Computed values

Ca6LiNa2N3Se3 [C2/m] / PET-OMat-S (machine-learned potential) / formation energy -1.12 eV per atom
Bi2Se2Te [R3m], +3% biaxial strain in the (0001) plane, other dimensions held / MGGAC / calculated band gap 0.98 eV; vs measured: unstrained Bi2Se2Te (alloy, R-3m): band gap 0.25 eV (ARPES at 10-80 K)
Pd2PtHg2O8 [C2/m] / HSE / onset of strong absorption (10 per μm) 2.633 eV / reflectance at 589 nm 26.07 % / refractive index at 589 nm 3.087 / extinction coefficient at 589 nm 0.000 / refractive index at 193 nm 1.728 / extinction coefficient at 193 nm 2.084
murdochite-type MnMg6O8 / GGA-PBEsol / calculated band gap 2.22 eV